Computed values

| compound | space group | theory | result | lab value |
|---|---|---|---|---|
| TiCoNi2 | I4/mmm | r2SCAN | unscreened free-carrier plasma energy ħω_p 4.14 eV; lowest unscreened intraband plasma energy over electric-field directions 3.97 eV; lowest bulk plasmon energy 11.59 eV; solar absorptance of an opaque sample 42 %; light transmittance τv of a 10 nm layer 13 %; width of the energy range where the principal components of Re ε differ in sign 0.00 eV | - |
| trirutile-type magnesium tantalate | - | GW (G0W0 from r2SCAN) | calculated min. direct gap 4.85 eV; quasiparticle residue at the top of the valence band 0.76; quasiparticle residue at the bottom of the conduction band 0.80; calculated E_gap with SO coupling 4.79 eV; calculated lowest direct bandgap including spin-orbit interaction 4.85 eV | optical gap 4.28 eV (at an unstated temperature, from the absorption edge in transmission, on a single crystal) |